First-principles data

crystal & space group & system & theory & remark & result & measured \\
\hline
WPd$_2$Se$_6$ & C2/m, No. 12 & - & r2SCAN+rVV10 & - & density 7.689 g/cm³; mean distance to the nearest neighbour 2.511 Å; lattice constant a 12.87 Å; lattice constant b 3.565 Å; lattice constant c 8.306 Å; β of the conventional cell 99.36 ° & - \\
Lu$_3$ScHfN$_4$ & Cm, No. 8 & - & DFT-PBEsol & - & volume 13.8 Å³ per atom & - \\
Y$_2$MnZrS$_6$ & R3, No. 146 & -1.6% (10$\bar{1}$0) biaxial strain & DFT-PBEsol & - & net moment 0.50 μB per atom & - \\
B$_6$NP$_5$ & Pmm2, No. 25 & -1.5% (001) biaxial strain & hybrid DFT (HSE06) & - & calculated band gap 1.75 eV & - \\
BaYMn$_4$P$_4$ & P4/mmm, No. 123 & under 1.5 GPa & DFT-PBEsol & - & density of states within about 0.2 eV of the Fermi level 0.764 states/eV per atom; spin polarisation near the Fermi level -29.20 %; largest spin moment on one atom 1.314 μB; magnetocrystalline anisotropy (positive for an easy axis) 0.086 meV/atom; magnetocrystalline anisotropy per volume (positive for an easy axis) 0.874 MJ/m³; orbital moment of the most magnetic element 0.013 μB & - \\
Cd$_7$ZnSeTe$_7$ & R3m, No. 160 & - & MACE-MPA-0 (machine-learned potential) & without LO-TO splitting & top optical phonon 173 cm⁻¹ & - \\
L10 FePd & P4/mmm, No. 123 & - & DFT (r2SCAN) & doubtful: it includes the strain energy of another functional's geometry & energy of formation -0.11 eV per atom & - \\
Ga$_2$TeSe & P6$_3$mc, No. 186 & +1.6% (0001) biaxial strain & DFT (LDA) & - & calculated smallest direct gap 0.269 eV & GaTe0.5Se0.5 (alloy, monoclinic, C2/m): band gap 1.8 eV (nanostructure, photoluminescence) \\
Ca$_2$BiPO$_6$ & Cmc2$_1$, No. 36 & - & DFT-PBEsol & - & mean electron mass 0.93 electron masses & - \\
KBaP & F$\bar{4}$3m, No. 216 & - & DFT-PBEsol & doubtful: two programs disagree under PBEsol & refractive index at 193 nm 1.522 & - \\
CoPd2NiGe8 & C2 & - & hybrid DFT (HSE06) & - & calculated band gap 0.00 eV & - \\
ScInSe3 & R3m & - & rev-vdW-DF2 & - & volume 26.5 Å³ per atom & - \\